Simulation summary

Ga2LiNaSe4 in C222_1, +1.5% [010] uniaxial strain, lateral dimensions fixed; r²SCAN+D3(BJ)-ATM; me*: 0.29 m_0
Al2InO6Sc in P-3m1, uniaxially strained by -1% along [11-20]; PBEsol; strain energy: 0.789 meV per atom; longitudinal stress in uniaxial tension (+) or compression (−): -2.214 GPa
Cl2NiO8, 2D sheet; PBEsol; electron affinity χ: 6.28 eV
AlCu6Sn in Pmm2, +3% [001] uniaxial strain, lateral dimensions fixed; revPBE+D3(BJ); theoretical band-gap energy: 0.00 eV
Ge2O6TiZr in I4mm; PBEsol; density: 4.793 g/cc; mean NN distance: 1.949 Å; a-axis length: 5.392 Å; lattice parameter c: 9.062 Å; average distance from the Ge site to its 8 nearest neighbors: 2.542 Å
FH4N Ih, -1% isotropic strain within the (0001) plane; r²SCAN; mean atomic volume: 10.1 Å³/atom [measured: unstrained FH4N (P63mc): volume 10.17 Å³/atom (diffraction)]
Pd3Fe in Pmmn; PBE; mean atomic volume: 14.7 Å³/atom
MnTe2Zn in Cm, in the CdMnTe2 lattice; HSE06; largest on-site spin moment: 4.464 Bohr magnetons
AlBi3N4 in P-43m, in the Y3AlN4 lattice; PBE; electronic density of states near the Fermi level (within about 0.2 eV): 0.408 states/eV per atom
CFe4SnTi2 in P4/mmm; r²SCAN (remark: doubtful); electronic density of states near the Fermi level (within about 0.2 eV): 0.131 states/eV per atom
Co4B3 in C2/c; PBEsol; min. B–1NN distance: 1.864 Å; longest B–neighbour distance in the first coordination sphere: 2.333 Å
AsNb6P5 in C2, uniaxially strained by +1% along [100]; CHGNet 0.3.0 (machine-learned potential); mean atomic volume: 16.5 Å³/atom
N3NbTaV in P-6, (11-20) in-plane biaxial strain of +3%, no out-of-plane cell relaxation; PBEsol (remark: doubtful); electronic density of states near the Fermi level (within about 0.2 eV): 0.217 states/eV per atom
GeO8Ti2Zr in I-4m2, in the HfZrTi2O8 lattice; PBEsol; mean NN distance: 1.853 Å; average distance from the Ge site to its 8 nearest neighbors: 2.213 Å
BiS4Ta in Cmmm; MACE-MPA-0 (machine-learned potential) (remark: without LO-TO splitting); highest-frequency Γ mode without LO–TO splitting: 363 cm^-1
LiO2 in Fd-3m; PBE; density: 1.319 g/cc; mean NN distance: 1.981 Å; a-axis length: 9.222 Å; average distance from the Li site to its 6 nearest neighbors: 1.981 Å